CsCuFe2S4 (space group Cm) / r2SCAN / maximum local moment m_max: 3.37 μB / magnetization: 0.00 T / energetic preference for ferromagnetism over the lowest-lying alternative ordering: -411 meV per magnetic atom
Ag2NiF8 (space group P-1) / r²SCAN+U / maximum local moment m_max: 1.70 μB / magnetization: 0.00 T / energetic preference for ferromagnetism over the lowest-lying alternative ordering: -4 meV per magnetic atom
BaNi(CO3)2 (space group R-3c) / r2SCAN / maximum local moment m_max: 1.69 μB / magnetization: 0.00 T / energetic preference for ferromagnetism over the lowest-lying alternative ordering: -4 meV per magnetic atom
MnIr3Pt2Cu2 (space group P4mm) / r2SCAN / maximum local moment m_max: 3.76 μB / magnetization: 0.00 T / abs(P(E_F)): 0.0 % / energetic preference for ferromagnetism over the lowest-lying alternative ordering: -179 meV per magnetic atom
CuAl2-type Mn2B / r2SCAN / maximum local moment m_max: 2.62 μB / magnetization: 0.03 T / abs(P(E_F)): 39 % / energetic preference for ferromagnetism over the lowest-lying alternative ordering: -277 meV per magnetic atom
ReMn3 (space group Pm-3n) / PBE / maximum local moment m_max: 1.81 μB / magnetization: 0.00 T / abs(P(E_F)): 0.0 % / energetic preference for ferromagnetism over the lowest-lying alternative ordering: -18 meV per magnetic atom
Mn2FeCrO6 (space group R3) / r2SCAN / maximum local moment m_max: 3.78 μB / magnetization: 0.00 T / energetic preference for ferromagnetism over the lowest-lying alternative ordering: -165 meV per magnetic atom
GdMg4Tl3 (space group Amm2) / r2SCAN / maximum local moment m_max: 7.44 μB / magnetization: 0.00 T / abs(P(E_F)): 0.0 % / energetic preference for ferromagnetism over the lowest-lying alternative ordering: -88 meV per magnetic atom
BaCaAlRuO6 (space group P1) / r2SCAN / maximum local moment m_max: 1.49 μB / magnetization: 0.00 T / energetic preference for ferromagnetism over the lowest-lying alternative ordering: -58 meV per magnetic atom
GdYCu4 (space group Imm2) / r2SCAN / maximum local moment m_max: 7.12 μB / abs(P(E_F)): 4 %
FePO4 (space group I-4) / r2SCAN / maximum local moment m_max: 3.76 μB / magnetization: 0.00 T / energetic preference for ferromagnetism over the lowest-lying alternative ordering: -23 meV per magnetic atom; vs experiment: FePO4 (Pnma): ordered moment 4.15 μB (for Fe, at 2 K, by neutron diffraction, on a powder)
Ir2FeGa (space group P4/mmm) / r2SCAN / maximum local moment m_max: 3.39 μB / magnetization: 0.94 T / abs(P(E_F)): 44 % / energetic preference for ferromagnetism over the lowest-lying alternative ordering: 16 meV per magnetic atom